compound  symmetry  case  theory  result  measured
trigonal TiPd₃Al₂ intermetallic  P3̄m1  -  PET-OMat-S (machine-learned potential)  mean atomic volume 15.1 Å^3/atom  -
monoclinic Sn₃Cd₃SeS₂Te₃  Cm  in the unit cell of Sn₃Ge₃SeS₂Te₃  rev-vdW-DF2  density of electronic states g(E) within roughly 0.4 eV on either side of the Fermi level 0.131 states/eV per atom  -
tetragonal yttrium tantalum oxide (YTaO₄)  P4̄m2  -  r²SCAN  calculated bandgap 2.81 eV  YTaO4 (phase not stated): optical gap 5.0 eV (luminescence excitation spectrum)
hexagonal sodium gold telluride (NaAuTe)  P6₃/mmc  -  PBE  mean atomic volume 27.7 Å^3/atom  volume 25.54 Å³/atom (diffraction)
wurtzite CdSe  -  (0001)-plane biaxial strain: -1.2%  PBE+D3(BJ)  mean atomic volume 28.0 Å^3/atom  unstrained CdSe (P63mc): volume 28.05 Å³/atom (diffraction)
wurtzite-stannite MgCu₂SiSe₄  -  uniaxial [100] strain of -1.5%  r²SCAN  largest Mg–ligand distance in the first coordination shell 2.588 Å; mean lateral strain ε_lat 0.481 %  -
trigonal beryllium cadmium mercury selenide (Be₂Cd₂HgSe₅)  P3m1  -  PBE  ΔHf -0.47 eV atom⁻¹  -
rock-salt BN  -  -  r²SCAN  VRH Poisson's ratio 0.177  BN (cubic, F-43m): Poisson's ratio 0.15